Computed values

When tetragonal SnRu4W3B2 in P4/mbm is calculated with PBE, the shear modulus is 98 GPa and the elastic modulus is 263 GPa.

When CsFe2O4 in P6322 is calculated with r²SCAN, the magnetic moment per atom is 0.00 μ_B/atom.

We ran r²SCAN on Li2CoF5 in C2/c and found that its calculated direct band gap is 1.25 eV.

When triclinic BaFeS2O8 in P-1 is calculated with r2SCAN+U (remark: the magnetic order is undecided), the maximum magnetic moment on an individual atom is 3.49 μB, the μ_0M_s is 0.00 T and the energy advantage of parallel spin alignment over the best alternative arrangement is 0.0 meV per magnetic atom.

We ran r2SCAN+U on trigonal iron oxyfluoride in P31m and found that its volume is 10.9 Å^3/atom.

When TlSO3F in P-1 is calculated with rev-vdW-DF2, the magnetic moment per atom is 0.00 μ_B/atom.

Measurements on Cu2MnSnS4 (I-42m) find an ordered moment of 4.28 μB (single crystal, for Mn, 2 K, single-crystal neutron diffraction) and a saturation moment per atom of 0.5875 μB (in a saturating field, 1.4 K, vibrating-sample magnetometry). When stannite copper manganese tin sulfide in I-42m is calculated with PBE, the maximum magnetic moment on an individual atom is 3.94 μB, the μ_0M_s is 0.00 T, the magnitude of the spin polarization at the Fermi level is 0.0 % and the energy advantage of parallel spin alignment over the best alternative arrangement is -10 meV per magnetic atom.

We ran r²SCAN on tetragonal Hf2CuN2 in I4/mmm (spin-paired calculation) and found that its enthalpy of formation is -1.37 eV/atom.

We ran PBE on tetragonal Ni2La2NaN3 in I4/mmm and found that its magnetic moment per atom is 0.00 μ_B/atom.

We ran r²SCAN on orthorhombic Sn2Gd3Si in Cmcm and found that its magnetic moment per atom is 0.00 μ_B/atom.

We ran r²SCAN on cubic Hf3InN4 in Pm-3m and found that its magnetic moment per atom is 0.00 μ_B/atom.

When tetragonal AgBaP in I41md is calculated with r2SCAN+rVV10, the shear modulus is 32 GPa and the elastic modulus is 82 GPa.